Calculated properties

Task: estimate the r²SCAN result for In2NSb in P3m1 (in the In2NAs lattice).
Answer: lowest optical-branch frequency at the BZ center (negative for an imaginary mode) -27.46 cm^-1

Q: What does Hartree-Fock give for GaBNP in P3m1 (biaxially strained by -3% in the (10-10) plane)?
A: The theoretical Eg^dir is 8.023 eV.

Q: What does HSE06 give for CaZrH6 in Fm-3m (remark: without LO-TO splitting)?
A: The top zone-centre optical mode is 1835 cm^-1.

Task: estimate the PBEsol result for Mg4ZnS4Te in I-4.
Answer: stiffness matrix element C44 26.81 GPa, Γ-point frequency of the computational cell's topmost phonon branch 341.8 cm^-1, ΔE_mix vs. I-4 Zn5S4Te and I-4 Mg5S4Te 18.00 meV atom⁻¹, Poisson's ratio (Hill) 0.352, vL (polycrystal) 5.212 km s⁻¹ and polycrystalline transverse sound velocity 2.492 km s⁻¹

Task: estimate the r²SCAN result for MgCdSi2Sb4 in I-4 (remark: doubtful).
Answer: low-frequency dielectric constant 14.1

Task: estimate the PBEsol result for SrCa2Ga4 in Immm (biaxially strained by +1.2% in the (001) plane).
Answer: density of states within about 0.2 eV of the Fermi energy 0.609 states/eV per atom, elastic strain energy 2.168 meV atom⁻¹ and avg. in-plane stress (+ = tension) 0.973 GPa

Q: What does HSE06 give for SrCaCuAl in Cm?
A: The theoretical energy band gap is 0.00 eV.

Q: What does BLYP give for LaZr2CoIr in Cmcm?
A: The density of states within about 0.2 eV of the Fermi energy is 0.747 states/eV per atom.

Task: estimate the r²SCAN result for Ga4BP5 in I-4m2.
Answer: lattice parameter a 3.706 Å, lattice parameter c 26.78 Å, density ρ 4.014 g/cm³ and average distance from each atom to its closest neighbor 2.268 Å

Q: What does HISS give for AuCdAlTe3 in Cm?
A: The theoretical Eg^dir is 1.110 eV.

Task: estimate the MS1 result for TiMoSeTe3 in P3m1 (remark: doubtful: it includes the strain energy of another functional's geometry).
Answer: E_form -0.49 eV atom⁻¹

Q: What does r²SCAN give for half-Heusler HfIrBi (remark: without LO-TO splitting)?
A: The top zone-centre optical mode is 157 cm^-1.

Task: estimate the optB86b-vdW result for HfZrCSb in P-6m2.
Answer: mean atomic volume 17.5 Å³ per atom

Task: estimate the HSE06 result for Ag2InSnSb2 in R3m.
Answer: mean atomic volume 25.8 Å³ per atom

Q: What does PBEsol give for Sr2PbGeO4 in Pmm2 (remark: doubtful)?
A: The harmonic mean of the directional hole effective masses is 2.333 mₑ.

Task: estimate the HSE06 result for tetragonal SrTiO3 in I4/mcm.
Answer: lattice parameter a 5.504 Å, lattice parameter c 7.796 Å, density ρ 5.161 g/cm³, average distance from each atom to its closest neighbor 2.095 Å and mean Ti–neighbor distance (6 nearest neighbors) 1.949 Å
In experiments on it, a = 5.507, c = 7.796 Å (50 K). In experiments on SrTiO3 (Pm-3m), the density is 5.13 g/cm³ (synthetic).

Task: estimate the rev-vdW-DF2 result for AuCu2SiS4 in I-42m.
Answer: density of states within about 0.2 eV of the Fermi energy 0.672 states/eV per atom

Q: What does PBEsol give for TiRhPt in P63/mmc?
A: The lowest optical-branch frequency at the BZ center (negative for an imaginary mode) is 84.00 cm^-1, the 300 K lattice-scattering resistivity in the basal plane is 57.79 uOhm cm, the ρph(300 K) along c is 28.52 uOhm cm, the electron-phonon coupling strength λ is 0.458 and the electronic MFP λe (T = 300 K) is 3.875 nm.

Q: What does PET-OMat-S (machine-learned potential) give for gallium(III) arsenide in P42/mnm (biaxially strained by +3.6% in the (001) plane)?
A: The elastic strain energy is 20.65 meV atom⁻¹ and the avg. in-plane stress (+ = tension) is 3.462 GPa.

Q: What does TASK give for NbNiAs in P-62m (on the lattice of MoNiAs)?
A: The density of states within about 0.2 eV of the Fermi energy is 0.514 states/eV per atom.

Task: estimate the r2SCAN+rVV10 result for Sn3TeS2Se3 in P3m1 (remark: doubtful: it includes the strain energy of another functional's geometry).
Answer: E_form -0.42 eV atom⁻¹

Task: estimate the HSE06 result for aurous sulfide in Pn-3m.
Answer: mean atomic volume 24.9 Å³ per atom
Measurements on Au2S (Pn-3m) find a volume of 21.09 Å³/atom (diffraction).

Task: estimate the RPA@r2SCAN result for aluminum monoxycarbide in I-42d.
Answer: relative energy vs. the P-4m2 polymorph 1.66 meV atom⁻¹

Task: estimate the PET-OMat-S (machine-learned potential) result for Sn3Te2Se in R32 (remark: without LO-TO splitting).
Answer: top zone-centre optical mode 101 cm^-1